{"formula": "GeTi2O6", "sg": "C222, #21", "xc": "r2SCAN", "hole effective mass (harmonic mean over directions) [m₀]": 2.333}
{"formula": "InCl", "sg": "I4/mmm, #139", "xc": "r2SCAN+rVV10", "calculated energy gap [eV]": 1.8}
{"formula": "Eu6Zn23Si", "sg": "Fm-3m, #225", "xc": "PBE+U", "lattice parameter along the a axis [Å]": 13.29}
{"formula": "VMn5P4", "sg": "Cmc2_1, #36", "xc": "PBE", "lattice parameter along the a axis [Å]": 3.386, "b lattice parameter [Å]": 12.41, "c-axis lattice parameter [Å]": 11.73}
{"formula": "CoPt2NiGe4", "sg": "Pm, #6", "xc": "MS2", "remark": "doubtful: it includes the strain energy of another functional's geometry", "formation enthalpy [eV per atom]": -0.4}
{"formula": "ZrTiO4", "sg": "Cm", "case": "+1.2% biaxial strain in the (010) plane", "xc": "rigid-ion Morse (force field)", "energy difference ΔE with respect to the unstrained lattice [meV/atom]": 4.361, "avg. in-plane stress (+ = tension) [GPa]": 4.134}
{"formula": "TiSiC2", "sg": "R3m, #160", "case": "keeping the HfSiC2 lattice", "xc": "GW (G0W0 from PBE)", "calculated smallest direct gap [eV]": 1.928}
{"formula": "H3AlO3", "sg": "P212121", "case": "-2% biaxial strain in the (001) plane", "xc": "PBE", "remark": "doubtful", "hole effective mass (harmonic mean over directions) [m₀]": 2.157}
{"formula": "Ti2Ag", "sg": "I4/mmm", "xc": "LDA", "V/N [Å^3/atom]": 16}
{"formula": "trigonal Te", "case": "uniaxially strained by +3.6% along [0001]", "xc": "PBE+D3(BJ)", "V/N [Å^3/atom]": 32, "expt.": "unstrained Te (P3221): volume = 33.77 Å³/atom (diffraction)"}
{"formula": "ordered Si0.5Sn0.5", "sg": "R-3m, #166", "case": "under biaxial strain of -1% in the (11-20) plane", "xc": "PBE", "energy difference ΔE with respect to the unstrained lattice [meV/atom]": 2.204, "avg. in-plane stress (+ = tension) [GPa]": -1.257}
{"formula": "ZrGeSi2O8", "sg": "C2, #5", "xc": "rigid-ion Morse (force field)", "lowest optical phonon frequency at Γ (imaginary shown as negative) [cm⁻¹]": 74.53}
{"formula": "Si2CN4", "sg": "Aea2, #41", "case": "under biaxial strain of +2.4% in the (001) plane", "xc": "MACE-MPA-0+D3(BJ) (machine-learned potential)", "energy difference ΔE with respect to the unstrained lattice [meV/atom]": 19.58, "avg. in-plane stress (+ = tension) [GPa]": 9.481}
{"formula": "alpha-WSi2", "xc": "LDA+SOC", "electronic density of states near the Fermi level (within about 0.2 eV) [states/eV per atom]": 0.088}
{"formula": "RhCo2Ag", "sg": "P3m1, #156", "xc": "PBE", "net magnetization [Bohr magnetons per atom]": 1.0}
{"formula": "Sn5S3Se7", "sg": "P3m1", "case": "-1.5% biaxial strain in the (0001) plane", "xc": "r2SCAN+D3(BJ)", "calculated energy gap [eV]": 0.9}